perovskite potassium tantalum oxide, +2% uniaxial strain along [111] / rev-vdW-DF2 / calculated band gap: 2.1 eV; vs experiment: KTaO3 (Pm-3m): band gap 3.5 eV (n-type)
Cu2ZnSiS2Se2 (Fmm2, No. 42) / DFT-r2SCAN / mean electron mass: 0.19 m_e
I2BrF (C2/m) / DFT (LDA) (remark: doubtful: it includes the strain energy of another functional's geometry) / energy of mixing from IBr and IF in the Cmcm structure: -12.15 meV/atom
Hg2Mg4S3Se3 (P3m1, No. 156) / SOGGA (remark: doubtful) / mean electronic relative permittivity: 6.484 / long-wavelength refractive index (mean over directions): 2.546
TiPd5P (P4/mmm) / mBEEF / calculated band gap: 0.0 eV
AgSeF6 (Fm-3m, No. 225) / DFT (LDA) / Poisson's ratio (Hill average): 0.392
BeOsSn (I4mm, No. 107) / DFT-PBEsol / shear modulus (Hill average): 117.4 GPa / Young's modulus (Hill average): 287.9 GPa / elastic constant C11: 343.7 GPa / elastic constant C12: 115.0 GPa / elastic constant C13: 95.58 GPa / elastic constant C33: 284.8 GPa
Ta2W2Cu (I4/mmm, No. 139) / DFT-HSE06 / lowest optical phonon at the zone centre (negative if imaginary): 99.98 cm⁻¹
Li2SrBr4 (C2/m) / DFT-r2SCAN / lattice constant a: 13.93 Å / lattice constant b: 4.506 Å / lattice constant c: 7.116 Å / density: 3.218 g/cm³ / mean distance to the nearest neighbour: 2.591 Å / β of the conventional cell: 103.4 °
CaAuZn2Sn (I4mm), on the lattice of CaAuZn2Ge / DFT-HSE06 / density of states within about 0.2 eV of the Fermi level: 0.313 states/eV per atom
RbCl2F (P4/mmm), +1% uniaxial strain along [100], other dimensions held / B3LYP / lowest optical phonon at the zone centre (negative if imaginary): 55.13 cm⁻¹
RuRh3 (Pmmm) / DFT (LDA) / density of states within about 0.2 eV of the Fermi level: 1.129 states/eV per atom / mean Fermi velocity: 4.564 10⁵ m/s
TiTa2Nb5 (I4/mmm, No. 139) / r2SCAN+SOC / volume: 18 Å³/atom
bismuth sulfide bromide (P2_1/m, No. 11), +1.6% biaxial strain in the (100) plane / r2SCAN+D3(BJ) / volume: 31 Å³/atom; vs experiment: unstrained BiSBr (Pnma): volume 26.00 Å³/atom (diffraction)
Sc5Nb2O12 (C2/m, No. 12) / r2SCAN+D3(BJ) / density of states within about 0.4 eV of the Fermi level: 0.061 states/eV per atom
V4InGeN2 (P-6m2) / PET-OMat-S (machine-learned potential) / volume: 13 Å³/atom